Within r²SCAN, beta-Li3PO4 (space group Pmn21) is found to have a ΔH_f of -2.59 eV/atom. When it is measured, the formation enthalpy is -2096 kJ/mol (powder, 298.15 K, evaluated thermochemical data).
Within PET-MAD-S 1.6 (machine-learned potential), face-centered cubic Mg(311) surface (5.4 Å film) is found to have a specific surface energy of 0.83 J/m2. When Mg (P63/mmc) is measured, the mean surface energy is 0.79 J/m².
Within DFT-LDA, TiMo (space group Cmmm, No. 65) is found to have a N(E) within ~0.4 eV of E_F of 1.075 states/eV per atom.
A sheet of TaS2 (space group R-3m) (3 layers) was studied in rSCAN, where its total density of states (TDOS) at E_F equals 0.459 states/eV per atom.